Computed values

crystal  symmetry  case  method  remark  highest-frequency Γ mode without LO–TO splitting [cm-1]  measured
NaAuHg  P-6m2  -  SevenNet-0 (machine-learned potential)  without LO-TO splitting  125  -
Rb4Br3Cl  Im-3m  -  r²SCAN+D4  without LO-TO splitting  105  -
ZrSnSe4  P2/m  -  optB88-vdW  without LO-TO splitting  231  -
SrBaRu2O6  P4/mmm  -  MACE-MPA-0 (machine-learned potential)  without LO-TO splitting  594  -
Ga3Al2As4Bi  R3m  -  DFT (PBE)  without LO-TO splitting  340  -
CrMoO6  P4mm  -  SevenNet-l3i5 (machine-learned potential)  doubtful: it relaxed to a cell whose proportions differ from the given one's by over 8%; without LO-TO splitting  1080  -
trigonal Te  P3121  -  PBEsol+D3  without LO-TO splitting  128  highest zone-centre phonon 140 cm⁻¹ (trigonal, 300 K, Raman scattering)
Li2GaAlGe2  R3m  +3.6% shear deformation between [11-20] and [0001]  DFT (PBE)  without LO-TO splitting  359  -
MnFePtNi  Cmmm  -  PET-OMat-S (machine-learned potential)  without LO-TO splitting  285  -
YTeCl  P63mc  -  PBE+D3(BJ)  without LO-TO splitting  227  -
WO3  Cmcm  -  revPBE  without LO-TO splitting  977  -
MgSiO3  C2/m  +1.5% (100) biaxial strain  DFT-LDA  without LO-TO splitting  1022  unstrained MgSiO3 (R-3): highest zone-centre phonon 802 cm⁻¹ (powder, 293 K, Raman spectroscopy)
SnCu5O6  P3m1  -  MACE-MPA-0 (machine-learned potential)  without LO-TO splitting  473  -
wurtzite AlSb  -  -  DFT (PBE)  without LO-TO splitting  311  AlSb (F-43m): highest zone-centre phonon 319 cm⁻¹ (infrared reststrahlen reflectivity)
Bi4O4Cl3Br  Amm2  -  SevenNet-0+D3(BJ) (machine-learned potential)  without LO-TO splitting  477  -
wurtzite BAs  P63mc  -  LAK  without LO-TO splitting  714  BAs (zinc blende, F-43m): highest zone-centre phonon 697.7 cm⁻¹ (single crystal, Raman spectroscopy)